Task: estimate the r2SCAN+rVV10 result for C1 Hf1 O4 (space group P$\bar{1}$, triclinic).
Answer: volume per atom 12.4 A^3/atom

Task: estimate the r2SCAN+U+rVV10 result for F7 Ta1 Ti1 (space group C222$_1$, orthorhombic) (remark: the magnetic order is undecided).
Answer: magnetic moment 0.22 μB per atom

Task: estimate the r2SCAN meta-GGA result for Pr2Cd6O8(O2) (space group P21/c).
Answer: volume per atom 15.4 A^3/atom

Task: estimate the r2SCAN+rVV10 result for Al1 F4 S1 Sm1 (space group C2/m, monoclinic).
Answer: formation enthalpy -3.63 eV per atom

Task: estimate the the learned potential PET-OMATPES, at its own relaxed structure and not DFT's result for Ni2 S4 Zr1 (space group Cc, monoclinic).
Answer: mean atomic volume of the MLFF-optimized structure 17.30 A^3/atom, MLIP formation energy (MLIP-relaxed structures) -0.930 eV per atom and MLIP energy above competing phases (MLIP-relaxed structures) 96 meV/atom

Measurements on Al1 H4 Li1 (P21/c) find a formation enthalpy of -119 kJ/mol.
Q: What does r2SCAN meta-GGA give for Al1 H4 Li1 (space group Pbcn, orthorhombic)?
A: The formation enthalpy is -0.22 eV per atom.

Q: What does a test of r2SCAN's magnetic order (no splitting calculated) give for O4 Ru1 Ta1 (space group I4$_1$md, tetragonal) (remark: not an altermagnet)?
A: The HSE06 mean altermagnetic band splitting is 0.000 eV.

Task: estimate the r2SCAN+rVV10 result for O5 Pb2 Zr1 (space group P2$_1$/m, monoclinic).
Answer: volume per atom 14.2 A^3/atom

Task: estimate the r2SCAN+rVV10 result for Ag1 Ga1 O2 Sn1 (space group P1, triclinic).
Answer: density 7.60 g/cm3, energy relative to competing phases 63 meV/atom, crystal binding energy relative to isolated atoms 4.38 eV per atom and DOS at E$_F$ 0.11 per eV per atom

Q: What does r2SCAN+rVV10 give for La1 S4 V1 (space group P2$_1$/c, monoclinic)?
A: The volume per atom is 20.1 A^3/atom.

Q: What does DFT (PBEsol) give for the (02-21) surface of Nb2Mn3Be (space group R-3m) (no spin)?
A: The vacuum work function is 4.54 eV.

Q: What does r2SCAN meta-GGA give for Al3 F20 Li6 Ta1 (space group Cmm2, orthorhombic)?
A: The formation enthalpy is -3.49 eV per atom.